DFT results

## Mo3RuN4 [P-6m2, No. 187], Nb on the Mo site (NbMo) (site 1 of 4), 16.7% Nb
r2SCAN+D3(BJ) results
remark: doubtful: a reported test of magnetic order or of stability may not show what is said of it
density of states within about 0.4 eV of the Fermi level: 0.503 states/eV per atom

## HfRhAs [Pnma, No. 62], (010) surface, 7.8 Å film
optB86b-vdW results
remark: doubtful: it includes the strain energy of another functional's geometry
surface energy: 2.14 J/m2

## LiVSi2O6 [C2/c], (110) surface, 12.5 Å film
HISS results
remark: doubtful: this k-mesh is coarse for a metal
ionization potential: 7.23 eV

## Hf3TaS2TeSe5 [Pm, No. 6]
r2SCAN+D3(BJ) results
density of states within about 0.4 eV of the Fermi level: 0.304 states/eV per atom
shear modulus (Hill average): 24.34 GPa
Young's modulus (Hill average): 58.59 GPa
energy of mixing from Hf3TaS2Se6 and Hf3TaS2Te6 in the P2/m structure: 10.82 meV/atom
Poisson's ratio (Hill average): 0.204

## CuZn3Ga [Cmcm, No. 63], (100) surface, 8.6 Å film
rev-vdW-DF2 results
remark: doubtful
density of states within about 0.2 eV of the Fermi level: 0.334 states/eV per atom

## Heusler MnCo2Si [Fm-3m], Pd substituting for Si, 1 in 8
r²SCAN results
substitution energy: 2.92 eV

## HfScMn4Al8 [P4/mmm, No. 123]
rVV10 results
theoretical band gap: 0.00 eV

## VS2N3Cl2 [P-1]
r2SCAN+D3(BJ) results
lattice constant a: 5.641 Å
lattice constant b: 6.899 Å
lattice constant c: 7.709 Å
measured: a = 5.713, b = 6.957, c = 7.729 Å (single crystal, single-crystal X-ray diffraction, on the paper's own axes)